DFT results

PBEsol run on Li2CAs2 in I4/mmm finished: mean atomic volume = 26 Å³/atom
PBE run on bcc vanadium, under uniaxial strain of +1% in the [001] direction finished: mean atomic volume = 14 Å³/atom; vs experimental value: unstrained V (Im-3m): volume = 13.72 Å³/atom (diffraction)
PBE run on Cu (copper) in Fm-3m, +2.25% isotropic strain within the (001) plane finished: mean atomic volume = 12 Å³/atom; vs experimental value: unstrained Cu (Fm-3m): volume = 11.49 Å³/atom (180 K, diffraction)
PBEsol run on 3R-copper aluminum oxide, -3% isotropic strain within the (0001) plane finished: mean atomic volume = 9 Å³/atom; vs experimental value: unstrained CuAlO2 (R-3m): volume = 10.04 Å³/atom (diffraction)
PW91 run on rock-salt indium monotelluride, under 2 GPa finished: mean atomic volume = 30 Å³/atom; vs experimental value: InTe (Fm-3m) at ambient pressure: volume = 29.22 Å³/atom (diffraction)
PBEsol run on ZnTe in F-43m, +1.5% biaxial strain in the (001) plane finished: mean atomic volume = 28 Å³/atom; vs experimental value: unstrained ZnTe (F-43m): volume = 28.08 Å³/atom (diffraction)
AM05 run on hcp yttrium finished: mean atomic volume = 32 Å³/atom; vs experimental value: volume = 33.01 Å³/atom (diffraction)
PET-MAD-S 1.6 (machine-learned potential) run on AuCuIn2 intermetallic in P-3m1 finished: mean atomic volume = 20 Å³/atom